* CeAlSn (I41md), -2.4% biaxial strain in the (001) plane, other dimensions held: DFT (PBEsol) (remark: doubtful) density of electronic states g(E) within roughly 0.2 eV on either side of the Fermi level 2.358 states/eV per atom
* Ca3 La3 Sn2 (Pmmm, #47), -3% biaxial strain in the (001) plane: DFT (PBEsol) unit cell dimension a 4.759 Å, unit-cell edge length b 4.816 Å, c 10.28 Å, theoretical density 5.460 g/cm3, average distance from each atom to its closest neighbor 3.386 Å, distance from lanthanum to the closest atom in its first coordination shell 3.385 Å
* B1 In1 N1 P1 (P3m1, #156): PET-OMAD-S+D3(BJ) (machine-learned potential) E_form 0.36 eV per atom
* Hf1 O4 Ti1 (P21, #4), +1% uniaxial strain along [100]: SCAN (remark: doubtful) hole effective mass (harmonic mean over directions) 2.824 mₑ
* Al4 O8 Sn1 Zn1 (C2/m, #12), -0.75% biaxial strain in the (001) plane: DFT (PBEsol) E_strain 1.160 meV atom⁻¹, mean in-plane stress σ_∥ (positive = tensile) -2.131 GPa
* Re1 S2 Te2 W1 (P-6m2, #187): DFT (PBE) density of electronic states g(E) within roughly 0.2 eV on either side of the Fermi level 0.384 states/eV per atom
* MgIn2GeO6 (P-6m2): DFT-LDA (remark: doubtful: the gap is so narrow that the bands may be crossed or inverted) calculated lowest direct bandgap 0.386 eV
* zincblende AlP (F-43m, #216): AM05 atomic volume 20.8 Å³/atom
* As3 Ga5 In1 P3 (Pm, #6): MACE-MPA-0+D3(BJ) (machine-learned potential) E_form -0.33 eV per atom
* MnFe2 (Fmmm): PET-OMat-S (machine-learned potential) E_form 0.05 eV per atom
* α-Zr2N2S, -2.4% biaxial strain in the (11-20) plane: DFT (PBEsol) unit cell dimension a 3.550 Å, c 6.218 Å, theoretical density 5.803 g/cm3, average distance from each atom to its closest neighbor 2.226 Å, distance from nitrogen to the closest atom in its first coordination shell 2.101 Å, maximum first-shell bond length around nitrogen 2.138 Å [measured: unstrained Zr2N2S (P-3m1): a = 3.605, c = 6.412 Å (diffraction)]
* EuMnO2 (R-3m), +2% biaxial strain in the (0001) plane: DFT (PBE) (remark: not the ground state; doubtful) density of electronic states g(E) within roughly 0.2 eV on either side of the Fermi level 1.016 states/eV per atom, near-E_F spin polarization 62.72 %
* Hf2Zr3O10 (R-3m): PET-MAD-S 1.6+D3(BJ) (machine-learned potential) atomic volume 10.8 Å³/atom
* CoNiSnS4 (Cm): MACE-MPA-0 (machine-learned potential) lowest zone-center optical phonon frequency (negative if imaginary) 69.35 1/cm
* Au1 Cu3 Sn4 (P-3m1, #164): DFT-LDA density of electronic states g(E) within roughly 0.2 eV on either side of the Fermi level 0.352 states/eV per atom
* Ag2 As1 Bi1 Sr2 (P-6m2, #187): PET-MAD-S 1.6 (machine-learned potential) E_form -0.79 eV per atom
* Br6 Cs3 La1 (Fm-3m, #225): DFT (PBEsol) average electron effective mass 0.43 mₑ
* Nb1 S2 Te2 W1 (P-6m2, #187): rev-vdW-DF2 atomic volume 21.9 Å³/atom
* Ge3 O8 Si1 (Immm, #71): MACE-MPA-0 (machine-learned potential) atomic volume 9.3 Å³/atom
* S1 Se3 Sn2 (P3m1, #156): PBE+D3(BJ) E_form -0.41 eV per atom
* Al1 C2 Zr1 (P4/mmm, #123): TPSS density of electronic states g(E) within roughly 0.2 eV on either side of the Fermi level 0.610 states/eV per atom, average v_F 4.373 10⁵ m/s
* Al2 As1 Ga1 Sb2 (P3m1, #156), -1.5% biaxial strain in the (0001) plane: SevenNet-0 (machine-learned potential) E_strain 3.448 meV atom⁻¹, mean in-plane stress σ_∥ (positive = tensile) -1.349 GPa
* Ba2 O9 Sr1 Ti3 (Cm, #8), +2.25% biaxial strain in the (001) plane, other dimensions held: DFT (PBEsol) average distance from each atom to its closest neighbor 2.052 Å, distance from barium to the closest atom in its first coordination shell 2.761 Å, maximum first-shell bond length around barium 2.989 Å
* La1 Lu1 O3 (P3m1, #156), +1.5% biaxial strain in the (0001) plane: PBE+D3(BJ) atomic volume 14.8 Å³/atom
* I2 S1 Si1 (C2/m, #12): rVV10 theoretical density 4.041 g/cm3, average distance from each atom to its closest neighbor 2.442 Å, unit cell dimension a 14.90 Å, unit-cell edge length b 3.647 Å, c 10.97 Å, interaxial angle β in the conventional cell 120.0 °
* Ba2 Nb1 O6 Y1 (P4/mmm, #123), P4/mmm order with 67% unlike pairs: PET-OMat-S (machine-learned potential) atomic volume 15.7 Å³/atom [measured: Ba2 Nb1 O6 Y1 (Fm-3m): volume 14.99 Å³/atom (diffraction)]
* Ag3Au3Sb2 (R3m): PET-OMat-S (machine-learned potential) E_form 0.10 eV per atom
* Sn2GeSi (Pmm2): DFT-LDA (remark: doubtful) density of electronic states g(E) within roughly 0.2 eV on either side of the Fermi level 0.070 states/eV per atom
* Co6 Cu1 Ru1 Ta4 (Cm, #8): r2SCAN meta-GGA (remark: doubtful: it includes the strain energy of another functional's geometry) E_form -0.07 eV per atom
* In2 N7 Sc5 (I4/mmm, #139): RPBE calculated E_g 0.26 eV
* S1 Se2 Sn3 (P-3m1, #164), at 1.5 GPa: DFT (PBEsol) unit cell dimension a 4.122 Å, c 10.07 Å, theoretical density 6.121 g/cm3, average distance from each atom to its closest neighbor 2.898 Å, distance from selenium to the closest atom in its first coordination shell 2.939 Å, maximum first-shell bond length around selenium 2.942 Å
* MgZnO2 (P3m1): DFT (PBEsol) lowest zone-center optical phonon frequency (negative if imaginary) 131.1 1/cm